{"compound": "zinc-blende CdTe", "space_group": "#216", "system": "(110)-oriented surface, 9.1 Å slab", "method": "DFT-LDA", "surface energy [J/m²]": 0.35}
{"compound": "SnGe", "space_group": "F-43m", "system": "(110) surface, 10.8 Å film, hydrogen-capped", "method": "DFT (PBEsol)", "electron affinity [eV]": 3.93}
{"compound": "zinc-blende BeS", "space_group": "#216", "measured": "formation enthalpy = -233 kJ/mol, or -1.21 eV/atom (298 K, thermochemical tables)", "method": "PET-MAD-S 1.6+D3(BJ) (machine-learned potential)", "formation energy [eV per atom]": -1.29}
{"compound": "Al₂Cu", "space_group": "#10", "method": "r2SCAN meta-GGA", "density of states within about 0.2 eV of the Fermi level [states/eV per atom]": 0.273}